{"formula": "BaZnAl4Si2", "sg": "R-3m", "xc": "DFT (r2SCAN)", "volume [Å³/atom]": 21.6}
{"formula": "ReGaSi", "sg": "I4mm", "xc": "DFT (r2SCAN)", "volume [Å³/atom]": 13.6}
{"formula": "InTeCl", "sg": "P213", "xc": "r2SCAN+rVV10", "volume [Å³/atom]": 32.3}
{"formula": "Li5Ga11Sb6SiSe12", "sg": "P1", "xc": "r2SCAN+rVV10", "volume [Å³/atom]": 25.4}
{"formula": "BaMg16Zn15Te32", "sg": "I-42m", "xc": "HSEsol", "volume [Å³/atom]": 31.2}
{"formula": "LiN3", "sg": "C2/m", "xc": "DFT (r2SCAN)", "volume [Å³/atom]": 10.7}
{"formula": "Au2In3", "sg": "P63/mmc", "xc": "DFT (r2SCAN)", "volume [Å³/atom]": 23.2}
{"formula": "anhydrite (CaSO4)", "sg": "Cmcm", "xc": "r2SCAN+rVV10", "volume [Å³/atom]": 12.5, "measured": "volume 12.72 Å³/atom (diffraction)"}
{"formula": "Bi3Sb2Br2F13", "sg": "Cc", "xc": "r2SCAN+D4", "volume [Å³/atom]": 16.5}
{"formula": "Ca9(OH)16Te·H2O", "sg": "Cm", "xc": "r2SCAN+rVV10", "volume [Å³/atom]": 11.7}
{"formula": "LiAsTeO6", "sg": "P321", "xc": "r2SCAN+rVV10", "volume [Å³/atom]": 10.1}
{"formula": "CuBe2", "sg": "Fd-3m", "xc": "DFT (r2SCAN)", "volume [Å³/atom]": 8.8}
{"formula": "Zr2O3S", "sg": "P21", "xc": "DFT (r2SCAN)", "volume [Å³/atom]": 14.4}
{"formula": "Rh3GaSb", "sg": "Pnma", "xc": "DFT (r2SCAN)", "volume [Å³/atom]": 16.2}
{"formula": "Ni2Pd4GaSi5", "sg": "Pmc21", "xc": "DFT (r2SCAN)", "volume [Å³/atom]": 13.9}
{"formula": "Hf5TiC6", "sg": "C2/m", "xc": "DFT (r2SCAN)", "volume [Å³/atom]": 12.1}
{"formula": "Eu2Hf7N11", "sg": "C2/m", "xc": "DFT (r2SCAN)", "volume [Å³/atom]": 12.8}
{"formula": "Sr2Ca7N6", "sg": "Cm", "xc": "DFT (r2SCAN)", "volume [Å³/atom]": 18.1}
{"formula": "HfTi3C3N", "sg": "P21/m", "xc": "DFT (r2SCAN)", "volume [Å³/atom]": 10.6}
{"formula": "ZnBeF4", "sg": "I41/a", "xc": "DFT (r2SCAN)", "volume [Å³/atom]": 9.4}
{"formula": "Ag2Al6AsP3S4", "sg": "Pm", "xc": "DFT (r2SCAN)", "volume [Å³/atom]": 21.2}
{"formula": "Ta7PtB8", "sg": "Pmmn", "xc": "DFT (r2SCAN)", "volume [Å³/atom]": 11.1}
{"formula": "Ca2PbO4", "sg": "Pbam", "xc": "DFT (r2SCAN)", "volume [Å³/atom]": 13.8, "measured": "volume 13.73 Å³/atom (diffraction)"}
{"formula": "Ni4SnGe", "sg": "Pmn21", "xc": "DFT (r2SCAN)", "volume [Å³/atom]": 12.6}
{"formula": "LiMgCdAlO4", "sg": "Pc", "xc": "DFT (r2SCAN)", "volume [Å³/atom]": 11.8}
{"formula": "MgCrO4", "sg": "P3121", "xc": "DFT (r2SCAN)", "volume [Å³/atom]": 16.2, "measured": "MgCrO4 (Cmcm): volume 11.78 Å³/atom (diffraction)"}
{"formula": "Ta13S27", "sg": "R3", "xc": "r2SCAN+rVV10", "volume [Å³/atom]": 20.8}
{"formula": "MgIrSn", "sg": "F-43m", "xc": "DFT (r2SCAN)", "volume [Å³/atom]": 20.2}
{"formula": "Tb6ScMg22", "sg": "Fm-3m", "xc": "DFT (r2SCAN)", "volume [Å³/atom]": 25.0}
{"formula": "Nb12N13", "sg": "I-4m2", "xc": "DFT (r2SCAN)", "volume [Å³/atom]": 10.7}
{"formula": "SrCa2N2", "sg": "C2/m", "xc": "DFT (r2SCAN)", "volume [Å³/atom]": 18.8}
{"formula": "KAg23Ni7InF48", "sg": "P-1", "xc": "r2SCAN+U", "volume [Å³/atom]": 13.7}